Computed values

| compound | space group | system | method | result | measured |
|---|---|---|---|---|---|
| rock-salt PbSe | Fm-3m | +1.5% shear strain between [110] and [001] | HSE06 | calculated smallest direct gap 0.777 eV; energy relative to the unstrained cell 0.393 meV/atom; shear stress 0.286 GPa | unstrained PbSe (rocksalt, Fm-3m): smallest direct gap = 0.29 eV (300 K, direct) |
| rhombohedral HgZnSSe | R3m, No. 160 | -1.5% biaxial strain in the (0001) plane, other dimensions held | r²SCANh | calculated smallest direct gap 0.675 eV; energy relative to the unstrained cell 4.738 meV/atom; mean in-plane stress, positive in tension -2.152 GPa | - |
| trigonal SrCa2As2 | P-3m1, No. 164 | -1.2% biaxial strain in the (0001) plane | HSE06 | calculated smallest direct gap 2.546 eV | - |
| orthorhombic Ca3SiO | Imma, No. 74 | -2% biaxial strain in the (001) plane | SCAN0 | calculated smallest direct gap 1.185 eV | unstrained Ca3SiO (Imma): band gap = 0.87 eV (powder, diffuse reflectance) |
| GeSe | R-3m | +1.2% shear strain between [1-100] and [11-20] | HSE06 | calculated smallest direct gap 0.389 eV | unstrained GeSe (Pnma): smallest direct gap = 1.15 eV (single crystal, room-temperature absorption) |
| orthorhombic tridymite (silica) | C2221, No. 20 | -1% biaxial strain in the (100) plane | HISS | calculated smallest direct gap 8.487 eV | unstrained SiO2 (P42/mnm): optical gap = 8.75 eV (single crystal, 290 K, optical absorption threshold) |
| trigonal Mg2HgZn5S8 | P3m1, No. 156 | - | GW (G0W0 from PBEsol) | calculated smallest direct gap 2.018 eV | - |
| tetragonal AgAlSiSe4 | I-4, No. 82 | -1% uniaxial strain along [001] | SCAN | calculated smallest direct gap 2.643 eV | - |